Zr2Ti3N5 (R-3m) (+1% uniaxial strain along [1-100]) was studied in PBE, where its lattice constant a equals 3.135 Å, its lattice constant c equals 37.85 Å, its density equals 6.159 g/cm³, its mean distance to the nearest neighbour equals 2.179 Å, its shortest distance from Zr to its first shell of neighbours equals 2.258 Å and its longest distance from Zr to its first shell of neighbours equals 2.268 Å.
Si2GeN4 (P1) (-0.5% uniaxial strain along [010]) was studied in PBEsol (remark: without LO-TO splitting), where its highest zone-center phonon frequency equals 1001 cm-1.
BTaO4 (I41/amd) was studied in r²SCAN, where its volume equals 8.8 Å³/atom. Experimentally, it has a volume of 8.82 Å³/atom (diffraction).
Within PBEsol, tantalum sulfide (Ta2S5) (I4/mmm) is found to have a formation energy of -0.55 eV/atom.